(001) palladium surface, 13.7 Å thick by PBE => work function 5.11 eV; vs observed: Pd (Fm-3m): work function = 5.1 eV (approximate value, as contact metal)
TaNb2MoAl12 (space group Pmmm), neutral Mo-on-Nb antisite, 32-atom cell by rev-vdW-DF2 => density of states within about 0.4 eV of the Fermi level 0.340 states/eV per atom
BaIrAgIn2 (space group I4mm) by PBEsol => lattice constant a 4.538 Å, lattice constant c 11.83 Å
CsNaCl2 (space group R-3m), (11-20) surface, 6.7 Å film by PBE => ionization energy 5.47 eV
Pb2SnSiO6 (space group R-3) by PW91 => mean electron mass 0.34 m_e
(110) ScHfCu₂ surface (space group P4/mmm), 11.3 Å thick by PBEsol => mean distance to the nearest neighbour 2.667 Å, distance between the film's outermost nuclei 9.324 Å, shortest distance between two atoms 2.621 Å
(110) bcc elemental iron surface, 11.8 Å thick by PBEsol => work function 4.94 eV; vs observed: work function = 5.12 eV ((110) face)
TlGaGe₂Te₂ (space group R3m), freestanding sheet, 1 layer thick by PET-OMAD-S+D3(BJ) (machine-learned potential) => energy of formation 0.04 eV/atom
tantalum disulphide (space group R3̄m), point defect I_{S} (site 2 of 2), substitution level 1/16 by r2SCAN+rVV10 => density of states within about 0.4 eV of the Fermi level 0.479 states/eV per atom
(100) CsZr₂As₂ surface (space group I4/mmm), 4.5 Å thick by PBE => calculated band gap 0.00 eV
In₃AlN₃Sb (space group Pmm2) by PBE+D4 => density of states within about 0.4 eV of the Fermi level 0.146 states/eV per atom
ZrTiS2Se2 (space group P3m1), As substituting for S (next to 3 Ti), 1 in 8 by r2SCAN+D3(BJ) (remark: doubtful) => substitution energy 2.21 eV
α-ZrSi (space group Pnma) by LDA => density of states within about 0.2 eV of the Fermi level 0.268 states/eV per atom
ordered In₀.₅Ga₀.₅As₀.₇₅P₀.₂₅ (space group Fmm2) by PET-OMAD-S (machine-learned potential) => volume 24.7 Å³/atom
Si₃As₄ (space group P4̄3m) by r2SCAN => volume 21.6 Å³/atom
HfTeS₂ (space group P2₁/m), neutral point defect V_{Te}, 32-atom host supercell, chemical potentials taken from the elemental phases by r2SCAN+D3(BJ) => defect formation energy -0.24 eV
GeTiO₃ (space group R3̄), freestanding sheet, 2 ML by rev-vdW-DF2 => electron affinity 4.14 eV
Sr₂CuO₄ (space group I4/mmm) by PBE => lattice constant a 3.908 Å, lattice constant c 12.38 Å, density 5.321 g/cm³, mean distance to the nearest neighbour 2.108 Å, shortest distance between two atoms 1.948 Å; vs observed: a = 3.795, c = 12.507 Å (oxygen content 4-δ)
wurtzite ZnS (space group P63mc), Cl substituting for S, 1 in 18 by r2SCAN => lattice constant a 3.830 Å, lattice constant c 6.286 Å, mean distance from the doped site to its 4 nearest neighbours 2.534 Å, change in volume per atom 2.072 %
(112̄0) Pb₄C₃Ge surface (space group P3m1), 7.9 Å thick by PBE => mean distance to the nearest neighbour 2.327 Å, distance between the film's outermost nuclei 7.344 Å, shortest distance between two atoms 2.177 Å
Si5CGe4 (space group Imm2), (100) surface, 7.5 Å film by PET-OMat-S (machine-learned potential) => surface energy 0.98 J/m2
(112̄0) CoPd surface (space group R3̄m), 5.4 Å thick by PBE => density of states within about 0.2 eV of the Fermi level 1.280 states/eV per atom, spin polarisation near the Fermi level -79.29 %, largest spin moment on one atom 2.032 μB
ordered GaSe₀.₅S₀.₅, freestanding sheet by PBEsol (remark: doubtful) => ionization energy 5.93 eV
NbSSe (space group Pm), freestanding sheet, 1 layer thick by LDA => density of states within about 0.2 eV of the Fermi level 0.778 states/eV per atom